Simulation summary

| formula | space group | case | theory | remark | result | measured |
|---|---|---|---|---|---|---|
| Mn3Sn | Fm-3m | [001] axis strained uniaxially by -4.5% | DFT (PBEsol) | not the ground state; doubtful | density of states N(E) averaged over approximately EF ± 0.2 eV 0.716 states/eV per atom; mean Fermi speed 1.843 10⁵ m/s; electron spin polarization in an energy window around EF 92.49 %; maximum local spin moment 2.917 μB; MAE (positive for easy axis) -0.029 meV per atom; magnetocrystalline anisotropy energy per unit volume (positive values favor an easy axis) -0.362 MJ/m³ | unstrained Mn3Sn (hexagonal, AB-stacked breathing kagome, P63/mmc): ordered moment 3 μB (for Mn, neutron diffraction) |
| C30H36Br2N2O4 | P-1 | at 0.5 GPa | vdW-DF2 | - | electron effective mass m* 3.75 m₀ | - |